compound  symmetry  system  functional  remark  result  expt.
cubic GeO3Ti  -  -  GW (G0W0 from PBE)  doubtful: the step to a band edge, which was taken from another method's bands, may not hold here  theoretical band gap 3.07 eV  -
Pt-Al compound Pt8Al  I4/mmm, no. 139  -  EAM (force field)  -  volume 15.0 Å³ per atom  -
Na-Cd-Sn compound Na6CdSn2  C2/m, no. 12  biaxially strained by -2% in the (100) plane  AM05  -  density of states within about 0.2 eV of the Fermi level 0.168 states/eV per atom  -
P8S9  R-3m  -  PET-MAD-S 1.6 (machine-learned potential)  doubtful: it includes the strain energy of another functional's geometry  formation energy 0.07 eV per atom  -
Al3As2B3Sb4  P3m1, no. 156  -  DFT (PBEsol)  -  volume 21.5 Å³ per atom  -
V-Fe-Cu compound V2FeCu5  P-4m2, no. 115  -  DFT (LDA)  doubtful: it includes the strain energy of another functional's geometry  formation energy 0.14 eV per atom  -
SeTeV  P-3m1, no. 164  -  HSE06+D3(BJ)  doubtful: it includes the strain energy of another functional's geometry  formation energy -0.60 eV per atom  -
F3O4SbSn3  R3, no. 146  -  DFT (r2SCAN)  doubtful  mean electron effective mass 1.98 electron masses  -
manganese iron silicide MnFe2Si3  Cmmm, no. 65  -  PET-OMat-S (machine-learned potential)  -  shear modulus (Hill average) 91.18 GPa; Young's modulus (Hill average) 232.3 GPa; Poisson's ratio (Hill average) 0.274; longitudinal speed of sound in a polycrystal 7.477 km/s; transverse speed of sound in a polycrystal 4.173 km/s; elastic Debye temperature 584.4 K  -
Ru4Co4Si3Ge  Pm  -  DFT (r2SCAN)  -  density 9.104 g/cm³; mean distance to the nearest neighbour 2.393 Å; lattice constant a 5.050 Å; lattice constant b 4.001 Å; lattice constant c 7.213 Å; β of the conventional cell 94.36 °  -
S  P3221  -  HSE06+D3  -  volume 26.8 Å³ per atom  S (Fddd): volume 25.32 Å³/atom (diffraction)
As2S2Te  R3m, no. 160  -  r2SCAN+D3(BJ)  -  formation energy -0.08 eV per atom  -
rhenium molybdenum oxide ReMoO6  P4/mmm, no. 123  -  DFT (PBEsol)  -  density of states within about 0.2 eV of the Fermi level 0.160 states/eV per atom  -
BaCo2H6  P6/mmm  -  DFT (PBEsol)  -  reflectance at 589 nm 18.73 %; refractive index at 589 nm 1.280; extinction coefficient at 589 nm 1.050; refractive index at 193 nm 1.946; extinction coefficient at 193 nm 1.226  -
CCl2Lu2  R-3m, no. 166  -  r2SCAN+D3(BJ)  doubtful  hole mass (harmonic mean over directions) 0.981 m_e  -
Ni2In  Fd-3m  -  PET-OMat-S (machine-learned potential)  -  volume 14.0 Å³ per atom  Ni2In (P63/mmc): volume 12.97 Å³/atom (diffraction)
CdPSb  C2, no. 5  -  PET-OMat-S (machine-learned potential)  -  lowest optical phonon at the zone centre (negative if imaginary) 45.87 cm⁻¹  -
orthorhombic GeS  Pnma  +3.6% shear strain between [010] and [001]  rev-vdW-DF2  -  mean electron effective mass 0.26 electron masses  -
W-Mo compound WMo  Cmm2, no. 35  biaxially strained by +1% in the (001) plane  r2SCAN+rVV10  -  density of states within about 0.2 eV of the Fermi level 0.504 states/eV per atom  -
TaNbCo4  P63mc  spins alternating (11-20) planes  WC  -  net magnetic moment 0.04 μB per atom  -
CoIr3  I4/mmm  -  PET-OMat-S (machine-learned potential)  -  volume 13.6 Å³ per atom  -
Ta-Ni compound Ta4Ni  I4/m, no. 87  -  PET-OMat-S (machine-learned potential)  -  shear modulus (Hill average) 42.62 GPa; Young's modulus (Hill average) 119.2 GPa; elastic constant C11 235.3 GPa; elastic constant C12 161.8 GPa; elastic constant C13 177.6 GPa; elastic constant C33 254.7 GPa  -
Cd-Zn-Ga compound Cd2Zn3Ga3  R32, no. 155  -  DFT (LDA)  -  theoretical band gap 0.00 eV  -
Al2BP4Sc  Imm2, no. 44  -  DFT (PBEsol)  -  volume 18.7 Å³ per atom  -
chalcopyrite zinc tin diarsenide  -  +1.5% (001) biaxial strain, out-of-plane dimension fixed  N12  -  energy relative to the unstrained cell 4.090 meV/atom; mean in-plane stress, positive in tension 1.849 GPa  -
pseudobrookite magnesium dititanate  -  biaxially strained by +0.8% in the (010) plane  GFN1-xTB (tight binding)  -  hole mass (harmonic mean over directions) 0.779 m_e; energy relative to the unstrained cell 0.892 meV/atom; mean in-plane stress, positive in tension 1.779 GPa  -
Mn-Ru-Fe compound Mn5RuFe4  P4/mmm, no. 123  -  DFT (PBEsol)  -  formation energy 0.09 eV per atom  -
Y3Pd2Sn7  R-3m  -  mBEEF  -  density of states within about 0.4 eV of the Fermi level 0.565 states/eV per atom  -
Ti7CoCu8  Pmm2  +3% uniaxial strain along [001], other dimensions held  DFT (PBEsol)  -  density of states within about 0.4 eV of the Fermi level 0.678 states/eV per atom; energy relative to the unstrained cell 6.363 meV/atom; uniaxial stress, positive in tension 5.213 GPa  -
AlCo2GaPd2Re2  P-4m2, no. 115  -  PET-OMat-S (machine-learned potential)  without LO-TO splitting  highest zone-center phonon frequency 314 cm⁻¹  -
MgCN2  R-3m  -  DFT (r2SCAN)  -  hole mass (harmonic mean over directions) 1.169 m_e  -
Ir-Au compound Ir3Au5  P4/mmm, no. 123  -  DFT (r2SCAN)  -  density 19.95 g/cm³; mean distance to the nearest neighbour 2.799 Å; lattice constant a 2.799 Å; lattice constant c 16.59 Å; mean distance from the Au site to its 12 nearest neighbours 2.857 Å  -